Calculated properties

Within GW (G₀W₀@PBE), zinc-blende GaP (F-43m) is found to have a calculated band gap of 1.99 eV. Measurements on it find a band gap of 2.25 eV (zincblende, indirect).
CrB-type calcium monosilicide (Cmcm) (P = 6 GPa) was studied in PBE, where its calculated band gap equals 0.00 eV.
Within PBE, ordered Mg0.5Zn0.5Se (R-3m) ((0001) in-plane biaxial strain of +2%, no out-of-plane cell relaxation) is found to have a calculated band gap of 0.26 eV.
Within PBE, BN (F-43m) is found to have a calculated band gap of 4.46 eV. Experiment gives BN (F-43m) a band gap of 6.27 eV (β, indirect).
zircon-type lutetium arsenate was studied in PBEsol, where its calculated band gap equals 3.61 eV.
Within HSE06, RuP2 (ruthenium diphosphide) (Pnnm) (using the RuAs2 cell parameters) is found to have a calculated band gap of 1.28 eV. In experiments on unstrained RuP2 (Pnnm), the optical gap is 1.0 eV (298 K, approximate, sintered sample, diffuse reflectance).
Li4I3Cl (Pm-3m) was studied in HSE06@PBE, where its calculated band gap equals 5.15 eV.
defect chalcopyrite cadmium gallium selenide was studied in LDA, where its calculated band gap equals 1.30 eV. Experiment gives it a band gap of 2.43 eV (single crystal, photoelectric measurements).
Within GW (G₀W₀@PBE), AlBN2 (P3m1) is found to have a calculated band gap of 5.58 eV.
Within r2SCAN, Hf3BPb (Pm-3m) is found to have a calculated band gap of 0.00 eV.
Within PBEsol, MoAu (Pm-3m) is found to have a calculated band gap of 0.00 eV.
Within GW (G₀W₀@PBE), zinc-blende boron phosphide (F-43m) (P = 20 GPa) is found to have a calculated band gap of 1.79 eV. In the lab, BP (adamantine, F-43m) at ambient pressure shows a band gap of 2.0 eV (300 K).
B2NP (P-4m2) was studied in GW (G₀W₀@LDA), where its calculated band gap equals 1.61 eV.
AlB2-type tantalum diboride (P6/mmm) was studied in PW91+SOC, where its calculated band gap equals 0.00 eV. Experimentally, it has a band gap of 0 eV (metallic, no gap).
Within optB88-vdW, elpasolite (dipotassium sodium hexafluoroaluminate) is found to have a calculated band gap of 7.31 eV.
Within HSE06@PBE, Ga2AlP2Sb (I-4m2) is found to have a calculated band gap of 1.20 eV.
rock-salt rubidium fluoride (P = 2 GPa) was studied in GW (G₀W₀@PBE), where its calculated band gap equals 9.19 eV. Measurements on RbF (cubic NaCl, Fm-3m) at ambient pressure find a band gap of 10.0 eV.
Within PBE0, LiZnPS4 (I-4) is found to have a calculated band gap of 4.58 eV. In experiments on it, the optical gap is 3.38 eV (at an unstated temperature).
ordered Cs0.75K0.25I (Pm-3m) was studied in HSE06@PBE, where its calculated band gap equals 4.77 eV.
alpha-titanium (P63/mmc) ((0001) in-plane biaxial strain of -1.6%) was studied in PBE, where its calculated band gap equals 0.00 eV. Experiment gives unstrained Ti (P63/mmc) a band gap of 0 eV (a metal, no gap).
Within HSEsol, matlockite-type SrFCl (P4/nmm) is found to have a calculated band gap of 7.18 eV.
zinc-blende ZnS (F-43m) (+3% biaxial strain in the (001) plane) was studied in HSE06@PBE, where its calculated band gap equals 3.13 eV. In the lab, unstrained ZnS (sphalerite, F-43m) shows a band gap of 3.67 eV.
Within GW (G₀W₀@PBE), HfPtSi (F-43m) ((111) in-plane biaxial strain of +1.5%, no out-of-plane cell relaxation) is found to have a calculated band gap of 1.52 eV.
Li8Te3O (Pm-3m) was studied in r2SCAN, where its calculated band gap equals 1.96 eV.
Within GW (G₀W₀@PBE), B2PSb (R3m) ((0001) in-plane biaxial strain of +1%) is found to have a calculated band gap of 0.94 eV.
Within PBE, B3N2As (I-4m2) (ε_[100] = -3%, uniaxial) (remark: doubtful: so small a gap may close between the k-points) is found to have a calculated band gap of 0.08 eV.
Within PBEsol, NaTiSe2 (R-3m) (using the NaTiS2 cell parameters) is found to have a calculated band gap of 0.00 eV.
zinc-blende aluminum arsenide (F-43m) (ε_[001] = +3%, uniaxial) was studied in GW (G₀W₀@PBE), where its calculated band gap equals 1.90 eV. In the lab, unstrained AlAs (F-43m) shows a band gap of 2.16 eV (298 K).
zinc-blende AlP (F-43m) was studied in HSE06, where its calculated band gap equals 2.41 eV. Measurements on AlP (F-43m) find a band gap of 2.42 eV (cubic).
B1 magnesia was studied in HSE06@PBE, where its calculated band gap equals 6.52 eV. Experiment gives MgO (Fm-3m) a band gap of 7.5 eV (rocksalt, direct).
Within WC, hexagonal diamond Si (P63/mmc) (+0.75% shear strain between [1-100] and [11-20]) is found to have a calculated band gap of 0.28 eV. Measurements on unstrained Si (4-layer polytype, P63/mmc) find a band gap of 1.2 eV (optical transmission).
Within HSE06@PBE, antifluorite lithium sulphide (Fm-3m) ((110) in-plane biaxial strain of +3%) is found to have a calculated band gap of 4.20 eV.